Calculated properties

[r²SCAN+D3(BJ)] Sn5MgO6 (P4mm), +1.6% biaxial strain in the (001) plane: average volume per atom = 18 Å³/atom
[GLLB-SC] monoclinic InGaCl₂Br₂ (No. 12), -2% biaxial strain in the (100) plane: calculated Eg (direct) = 2.922 eV
[PBEsol] SnBrI, ultrathin sheet (remark: doubtful): electron affinity (EA) = 4.1 eV
[GFN1-xTB (tight binding)] cubic NiSi₂ (nickel disilicide) (No. 225), +2.4% uniaxial strain along [001]: strain energy = -0.733 meV/atom, uniaxial stress (tension positive) = -0.411 GPa
[SevenNet-0+D3(BJ) (machine-learned potential)] monoclinic Sr₂ScTaO₆ (No. 12): incompressibility = 152 GPa
[AM05] cubic MnCoAgGe (No. 216): ΔEf = 0.2 eV/atom
[PBE] rhombohedral InGaAl₃N₅ (No. 160), -2% biaxial strain in the (0001) plane: CBM effective mass = 0.24 m_0
[PBE] trigonal CrFeSeTe (No. 156): calculated E_gap = 0.0 eV
[EAM (force field)] hexagonal PtAu (No. 187), +2.25% biaxial strain in the (0001) plane, other dimensions held (remark: without LO-TO splitting): highest Γ-point phonon frequency = 119 cm-1
[MACE-MPA-0+D3(BJ) (machine-learned potential)] trigonal ordered Hf₀.₈Zr₀.₂Se₂ (No. 164): c44 = 12.64 GPa
[GW (G0W0@PBE)] PbFCl-type BaFCl: calculated Eg (direct) = 8.199 eV
[LDA] hexagonal Hf₂Co₁₂P₇ (No. 174), spins alternating (0001) planes: total magnetic moment per atom = 0.2 μ_B/atom
[LDA] rhombohedral ordered In₀.₅Ga₀.₅S (No. 160), +1% biaxial strain in the (0001) plane: calculated E_gap = 0.5 eV
[PBE+D3(BJ)] trigonal PtNbS₂Se₂ (No. 156): density of states N(E) averaged over approximately EF ± 0.2 eV = 0.617 states/eV per atom
[PBE] cubic BaZrO3 (Pm-3m) (remark: doubtful): hole effective mass (harmonic mean over directions) = 1.232 m_0
[r2SCAN] rutile WO2 (P42/mnm): density of states N(E) averaged over approximately EF ± 0.2 eV = 0.282 states/eV per atom
[PBE+U] monoclinic Cu₂CoF₅ (No. 15): ΔEf = -1.9 eV/atom
[PBEsol] monoclinic Co₃NiSi₈ (No. 12), +1.5% biaxial strain in the (100) plane: density of states N(E) averaged over approximately EF ± 0.4 eV = 0.276 states/eV per atom, strain energy = 6.464 meV/atom, average in-plane stress (tensile positive) = 5.357 GPa
[PBEsol] NiMn (P4/mmm), on the lattice of PtMn: density of states N(E) averaged over approximately EF ± 0.4 eV = 0.874 states/eV per atom, Γ-point frequency of the computational cell's topmost phonon branch = 164.5 cm-1, maximum local spin moment = 3.567 Bohr magnetons
[PET-OMat-S (machine-learned potential)] orthorhombic ordered Ge₀.₅Sn₀.₅O (No. 74): average volume per atom = 17 Å³/atom
[PBE] orthorhombic Sm₂PtNiP₂ (No. 26): ΔEf = -1.3 eV/atom
[rSCAN] orthorhombic CrSBr (chromium sulfur bromide) (No. 59), +1.6% uniaxial strain along [001], other dimensions held: total magnetic moment per atom = 1.0 μ_B/atom [observed: unstrained CrSBr (orthorhombic layered van der Waals, Pmmn): saturation moment per atom = 0.9167 μB (single crystal, in a saturating field, magnetization)]
[PBE] orthorhombic Ti₃W₄ (No. 69), -1.6% uniaxial strain along [001]: distance from titanium to the furthest atom in its first coordination sphere = 3.337 Å, mean transverse normal strain = 0.517 %
[PBE] hexagonal NiGe (nickel monogermanide) (No. 191): average nearest-neighbor distance = 2.463 Å, a-axis lattice constant = 5.018 Å, c = 3.960 Å, mean bond length between the Ni site and its 10 nearest neighbours = 2.487 Å
[LDA] rhombohedral GeSi₂C₂ (No. 160), -0.8% biaxial strain in the (0001) plane: density of states N(E) averaged over approximately EF ± 0.2 eV = 0.132 states/eV per atom
[SCAN] TiSn (P63/mmc): density of states N(E) averaged over approximately EF ± 0.2 eV = 0.382 states/eV per atom, ⟨vF⟩ = 2.637 10⁵ m/s
[PBEsol] rock-salt zirconium monocarbide: a-axis lattice constant = 4.669 Å, mass density = 6.737 g/cm^3, average nearest-neighbor distance = 2.334 Å [observed: a = 4.689 Å (NaCl type), density = 6730 kg/m³]
[PBE] hexagonal Dy₃CoGaS₇ (No. 173): a-axis lattice constant = 9.520 Å, c = 6.172 Å [observed: a = 9.531 Å (powder XRD)]
[PBE0@PBE] cubic Cs₂GeCl₆ (caesium hexachlorogermanate) (No. 225), -2.25% biaxial strain in the (001) plane, other dimensions held: calculated E_gap = 4.1 eV
[SevenNet-l3i5 (machine-learned potential)] rhombohedral ordered AlAs₀.₅Sb₀.₅ (No. 160): incompressibility = 56 GPa
[PBE+D3] rhombohedral Ba₂BiSbO₆ (No. 148): ΔEf = -2.0 eV/atom
[PBE] trigonal HfSnPtSe₆ (No. 156): calculated E_gap = 0.0 eV